Ru2NdGe2 (I4/mmm) by DFT (r2SCAN) => mean atomic volume 18.3 Å³ per atom
Cs<sub>2</sub>YbCl<sub>4</sub> (No. 139) by LAK => mean atomic volume 34.8 Å³ per atom
Ag2CuNTe4 (P-421m) by DFT (r2SCAN) => mean atomic volume 25.6 Å³ per atom
PdPt<sub>3</sub>Si<sub>8</sub> (No. 12) by HISS => mean atomic volume 15.6 Å³ per atom
Cd<sub>2</sub>HgSTe<sub>2</sub> (No. 119) by DFT-PBEsol => mean atomic volume 31.0 Å³ per atom
potassium hexachloroniobate(IV) (No. 164) by DFT-PBEsol => mean atomic volume 25.8 Å³ per atom
Sc<sub>4</sub>SbS<sub>4</sub> (No. 12) by PET-OMat-S (machine-learned potential) => mean atomic volume 21.9 Å³ per atom
Hf4TaNbSe6Te6 (P1) by rVV10 => mean atomic volume 27.7 Å³ per atom
Au3SnBiSb (Cmcm) by DFT-PBEsol => mean atomic volume 23.4 Å³ per atom
Hf3Co2Ge3 (Cmcm) by DFT (r2SCAN) => mean atomic volume 15.8 Å³ per atom
CdTe (Pbca) by hybrid DFT (HSE06) => mean atomic volume 37.3 Å³ per atom [experiment: CdTe (F-43m): volume = 34.01 Å³/atom (diffraction)]
CuAg<sub>3</sub>Ga<sub>2</sub>Al<sub>2</sub>Te<sub>8</sub> (No. 5) by hybrid DFT (HSE06) => mean atomic volume 29.9 Å³ per atom
MnCoGe (No. 62) by PET-OMat-S (machine-learned potential) => mean atomic volume 12.9 Å³ per atom
Mg<sub>3</sub>Y<sub>2</sub>CuAu (No. 38) by HISS+SOC => mean atomic volume 23.4 Å³ per atom
Sr<sub>2</sub>Pd<sub>6</sub>CuAg<sub>3</sub> (No. 187) by DFT (r2SCAN) => mean atomic volume 19.2 Å³ per atom
AgCu<sub>2</sub>Al<sub>2</sub> (No. 127) by EAM (force field) => mean atomic volume 15.5 Å³ per atom
BaSrCo4P8 (P4/mmm) by DFT (r2SCAN) => mean atomic volume 16.8 Å³ per atom
ordered Mg<sub>0.8</sub>Zn<sub>0.2</sub>Se (No. 119) by DFT-PBEsol => mean atomic volume 25.4 Å³ per atom
Cu<sub>2</sub>HPS<sub>4</sub> (No. 1) by DFT-PBEsol => mean atomic volume 16.2 Å³ per atom
Mn<sub>2</sub>Fe<sub>5</sub>Co (No. 160) by DFT-PBEsol => mean atomic volume 10.0 Å³ per atom
GaBiTe<sub>2</sub> (No. 166) by PET-MAD-S 1.6 (machine-learned potential) => mean atomic volume 30.9 Å³ per atom
ordered Ga<sub>0.2</sub>Al<sub>0.8</sub>N (No. 44) by PET-MAD-S 1.6 (machine-learned potential) => mean atomic volume 10.6 Å³ per atom
Zn3Al5 (R-3m) by BEEF-vdW => mean atomic volume 16.1 Å³ per atom
Ru2SnPb3 (Fmm2) by OFR2 => mean atomic volume 20.9 Å³ per atom